Calculated properties

* NbFeB (P-62m, hexagonal): r2SCAN largest atomic moment 1.82 μB, magnetisation 0.13 T, size of the spin polarisation at Fermi level 28 %, lead of parallel spins over the best other order -128 meV per magnetic atom
* PuTl7 (Fm-3m): r2SCAN (remark: the magnetic order is undecided) largest atomic moment 5.48 μB, magnetisation 0.29 T, size of the spin polarisation at Fermi level 38 %, lead of parallel spins over the best other order 1 meV per magnetic atom
* Ti5Ni3 (R-3m): r2SCAN+rVV10 (remark: the magnetic order is undecided) largest atomic moment 0.44 μB, magnetisation 0.16 T, size of the spin polarisation at Fermi level 7 %, lead of parallel spins over the best other order 4 meV per magnetic atom
* Ti2Ni3Be (P6_3/mmc, hexagonal): r2SCAN largest atomic moment 0.51 μB, magnetisation 0.27 T, size of the spin polarisation at Fermi level 27 %, lead of parallel spins over the best other order 17 meV per magnetic atom
* BaGd2O4 (Pnma): r2SCAN largest atomic moment 6.85 μB, magnetisation 0.00 T, lead of parallel spins over the best other order -3 meV per magnetic atom
* BaCr2As2 (I4/mmm, tetragonal): PBEsol largest atomic moment 1.93 μB, magnetisation 0.00 T, size of the spin polarisation at Fermi level 0.00 %, lead of parallel spins over the best other order -133 meV per magnetic atom [measured: ordered moment = 1.88 μB (ThCr2Si2 type tetragonal, for Cr, 2 K, powder neutron diffraction)]
* Mn7(HPO4)4(PO4)2 (P-1, triclinic): r2SCAN+U (remark: the magnetic order is undecided) largest atomic moment 4.30 μB, magnetisation 0.13 T, lead of parallel spins over the best other order -5 meV per magnetic atom
* Fe4Ta2O9 (Cc, monoclinic): r2SCAN+U largest atomic moment 3.43 μB, magnetisation 0.00 T, lead of parallel spins over the best other order -11 meV per magnetic atom
* Tc2MnSi (Fm-3m, cubic): r2SCAN largest atomic moment 2.59 μB, magnetisation 0.00 T, size of the spin polarisation at Fermi level 0.00 %, lead of parallel spins over the best other order -60 meV per magnetic atom
* HfMnSb2 (P-3m1, trigonal): r2SCAN largest atomic moment 4.07 μB, magnetisation 0.53 T, size of the spin polarisation at Fermi level 10 %, lead of parallel spins over the best other order 17 meV per magnetic atom
* Mn2V3O8 (P6_3, hexagonal): HSE06 largest atomic moment 4.19 μB, magnetisation 0.00 T, lead of parallel spins over the best other order -1 meV per magnetic atom
* MnSc2Se2S2 (Imma): r2SCAN largest atomic moment 4.22 μB, magnetisation 0.00 T, lead of parallel spins over the best other order -6 meV per magnetic atom
* ReMn2B (Cmcm, orthorhombic): r2SCAN largest atomic moment 2.56 μB, magnetisation 0.00 T, size of the spin polarisation at Fermi level 0.00 %, lead of parallel spins over the best other order -156 meV per magnetic atom
* K3FeO3 (C2/m, monoclinic): r2SCAN+U largest atomic moment 3.65 μB, magnetisation 0.00 T, lead of parallel spins over the best other order -51 meV per magnetic atom
* CrF3 (R-3c, rhombohedral): r2SCAN+rVV10 largest atomic moment 2.37 μB, magnetisation 0.00 T, lead of parallel spins over the best other order -9 meV per magnetic atom [measured: ordered moment = 3 μB (for Cr, 4.2 K)]
* CrTi3S6 (R-3, rhombohedral): r2SCAN largest atomic moment 3.04 μB, magnetisation 0.00 T, size of the spin polarisation at Fermi level 0.00 %, lead of parallel spins over the best other order -48 meV per magnetic atom [measured: CrTi3S6 (phase not stated): saturation moment per atom = 0.073 μB (saturation moment, per intercalated metal atom)]
* YCo2GaC (Cmcm, orthorhombic): r2SCAN largest atomic moment 0.66 μB, magnetisation 0.00 T, size of the spin polarisation at Fermi level 0.00 %, lead of parallel spins over the best other order -8 meV per magnetic atom
* BaRuO4 (I4_1/a, tetragonal): r2SCAN largest atomic moment 0.80 μB, magnetisation 0.00 T, lead of parallel spins over the best other order -6 meV per magnetic atom
* Ti4VN4 (I4/m, tetragonal): r2SCAN largest atomic moment 1.22 μB, magnetisation 0.17 T, size of the spin polarisation at Fermi level 36 %, lead of parallel spins over the best other order 31 meV per magnetic atom
* Mn3Se2S4 (Pbca, orthorhombic): r2SCAN largest atomic moment 4.29 μB, magnetisation 0.00 T, lead of parallel spins over the best other order -107 meV per magnetic atom
* Mn2Sn3O8 (P63mc): r2SCAN+U largest atomic moment 4.21 μB, magnetisation 0.00 T, lead of parallel spins over the best other order -9 meV per magnetic atom
* Ba3SnN (P6_3/mmc, hexagonal): r2SCAN+rVV10 largest atomic moment 0.38 μB, magnetisation 0.06 T, size of the spin polarisation at Fermi level 48 %, lead of parallel spins over the best other order 8 meV per magnetic atom
* Pr3Co3Ga (Cmcm, orthorhombic): PBEsol (remark: 4f moments left out) largest atomic moment 0.70 μB, magnetisation 0.00 T, size of the spin polarisation at Fermi level 0.00 %, lead of parallel spins over the best other order -4 meV per magnetic atom
* Mn2CoB2 (Cmmm, orthorhombic): r2SCAN largest atomic moment 2.71 μB, magnetisation 1.76 T, size of the spin polarisation at Fermi level 53 %, lead of parallel spins over the best other order 52 meV per magnetic atom
* SrCoF6 (R-3m): r2SCAN+U largest atomic moment 0.89 μB, magnetisation 0.00 T, lead of parallel spins over the best other order -1 meV per magnetic atom
* FeCrTeO6 (P4_2nm, tetragonal): r2SCAN+U largest atomic moment 4.01 μB, magnetisation 0.24 T, lead of parallel spins over the best other order -44 meV per magnetic atom
* BaV4O9 (P4/n, tetragonal): r2SCAN+U largest atomic moment 0.70 μB, magnetisation 0.00 T, lead of parallel spins over the best other order -2 meV per magnetic atom
* Ca5Ga3 (I4/mcm, tetragonal): r2SCAN (remark: the magnetic order is undecided) largest atomic moment 0.07 μB, magnetisation 0.01 T, size of the spin polarisation at Fermi level 11 %, lead of parallel spins over the best other order 3 meV per magnetic atom
* Fe2NiB (I-4, tetragonal): r2SCAN largest atomic moment 2.70 μB, magnetisation 1.68 T, size of the spin polarisation at Fermi level 53 %, lead of parallel spins over the best other order 78 meV per magnetic atom
* LiV3O6 (P1, triclinic): r2SCAN+U+rVV10 largest atomic moment 1.42 μB, magnetisation 0.00 T, lead of parallel spins over the best other order -1 meV per magnetic atom
* CeRu4Sb12 (Im-3, cubic): r2SCAN largest atomic moment 1.05 μB, magnetisation 0.00 T, size of the spin polarisation at Fermi level 0.00 %, lead of parallel spins over the best other order -11 meV per magnetic atom
* Bi2Cu5B4O14 (P-1, triclinic): r2SCAN+U (remark: the magnetic order is undecided) largest atomic moment 0.72 μB, magnetisation 0.04 T, lead of parallel spins over the best other order -3 meV per magnetic atom